First-principles data

The (010) surface of InGa2Al2As5 (Cm) (thickness t = 8.2 Å) was studied in PBE+D3(BJ), where its ionization energy equals 5.10 eV.
The (100) surface of CaCo2P2 (I4/mmm) (thickness t = 7.6 Å) was studied in CHGNet 0.3.0 (machine-learned potential), where its surface energy equals 0.88 J/m².
SiTiN2 (R-3m) was studied in PBE, where its volume equals 8.7 Å³ per atom.
Within PET-OMat-S (machine-learned potential), Ga(P)× (site 3 of 4) in InGa3Al2P6 (R3) (24-atom host supercell, chemical potentials taken from the elemental phases) is found to have a formation energy of 2.46 eV.
The (11-20) surface of HgZnSSe (P3m1) (thickness t = 8.1 Å) was studied in r2SCAN, where its surface energy equals 0.26 J/m².
GeScBiTe4 (I-4m2) was studied in r2SCAN, where its formation energy equals -0.48 eV per atom.
Within AM05, Ge(Al) in In2AlAs2Sb (P3m1) (1 out of 4) (remark: doubtful: it includes the strain energy of another functional's geometry) is found to have a substitution energy of 1.05 eV.
Within MACE-MPA-0 (machine-learned potential), AgBiCr2O8 (I-4) is found to have a volume of 13.3 Å³ per atom. Experimentally, it has a volume of 12.94 Å³/atom (diffraction).
Within LDA (VWN), Tl2AlInSe4 (I-42m) is found to have an electron effective mass of 0.33 electron masses.
An atomically thin sheet of ReMoS2Se2 (C2/m) (1L nanosheet) was studied in PBE+D3(BJ), where its cleavage energy equals 0.62 J/m².
InAl3Sb2As2 (C2) was studied in HSE06+D4, where its calculated widest gap near the Fermi level equals 1.808 eV and its calculated gap between filled and empty levels equals 1.808 eV.
B2O3 (R-3c) was studied in LDA, where its calculated smallest direct gap equals 4.781 eV.
The (100) surface of CoNiB2 (P21/m) (3.7 Å film) was studied in PBEsol, where its mean distance to the nearest neighbour equals 1.844 Å, its distance between the film's outermost nuclei equals 2.414 Å and its shortest distance between two atoms equals 1.706 Å.
The (001) surface of rock-salt MgTe (thickness t = 11.9 Å) was studied in PET-OMat-S (machine-learned potential), where its surface energy equals 0.22 J/m².
An atomically thin sheet of BiSbSeTe2 (R3m) (thickness of 2 layers) was studied in PBE+D3, where its calculated band gap equals 0.43 eV.
As(S) in demicheleite-(Cl) (BiSCl) (1 out of 8) was studied in PBE+D3 (remark: doubtful: it includes the strain energy of another functional's geometry), where its substitution energy equals 1.96 eV.
Vanadium substituting for Si in TaSiC2 (P3m1) (1 out of 9) was studied in LDA (remark: doubtful: it includes the strain energy of another functional's geometry), where its substitution energy equals 0.08 eV.
Within PET-MAD-S 1.6 (machine-learned potential), BaSrCd4P4 (C2/m) is found to have a formation energy of -0.76 eV per atom.
A neutral B interstitial in Mg3ZnIn2 (P-62m) (36-atom cell, from the pure elements) was studied in RPBE (remark: doubtful: it includes the strain energy of another functional's geometry), where its formation energy equals 1.83 eV.
Within PBE+D3(BJ), an atomically thin sheet of PbSn2O3 (P21/m) (thickness of 2 layers) is found to have an electron affinity of 3.06 eV.
Within PBEsol, Cd2MgZn7Te10 (Pm) is found to have a formation energy of -0.42 eV per atom.
As substituting for S in WS2 (P63/mmc) (25% As) was studied in PBE+D3(BJ), where its lattice constant a equals 3.116 Å, its lattice constant c equals 12.61 Å, its mean distance from the doped site to its 3 nearest neighbours equals 2.671 Å and its change in volume per atom equals 1.483 %.
The (001) surface of Ni3Sn4 (C2/m) (thickness t = 15.3 Å) was studied in LDA, where its work function equals 4.37 eV.
The (100) surface of CaMnSi (P4/nmm) (9.8 Å film) was studied in PBE+D2, where its work function equals 3.39 eV.
The (11-20) surface of TaNbC (P3m1) (thickness t = 9.3 Å) was studied in r2SCAN, where its density of states within about 0.2 eV of the Fermi level equals 0.531 states/eV per atom.
Within r2SCAN, the (101) surface of Zr2Ga (I4/mcm) (thickness t = 8.4 Å) (remark: doubtful: it includes the strain energy of another functional's geometry) is found to have a surface energy of 1.80 J/m².
Sn(In) in InPbTe2 (R-3m) (1 out of 7) was studied in PBE, where its substitution energy equals -0.05 eV.
Within PET-OMat-S (machine-learned potential), V(C)× in Ta4GeC3 (P-43m) (64-atom host supercell, chemical potentials taken from the elemental phases) is found to have a formation energy of 1.72 eV.
Within r2SCAN, Zn(Pt) (10-fold site) in IrPtGeSi (Pm) (25% Zn-doped, at a (001) biaxial strain of -1.5% (ordered structure's axes)) is found to have a density of states within about 0.4 eV of the Fermi level of 0.258 states/eV per atom.
Within PBE, the (10-10) surface of PdNi (R-3m) (thickness t = 6.2 Å) is found to have a density of states within about 0.2 eV of the Fermi level of 1.583 states/eV per atom, a spin polarisation near the Fermi level of -74.77 % and a largest spin moment on one atom of 0.876 μB.
Within PBEsol, a (110) thin film of RuAl (thickness ≈ 8 Å) is found to have a work function of 4.78 eV.
Pb2SSe (P3m1) was studied in PBE+rVV10L, where its electron effective mass equals 0.28 electron masses.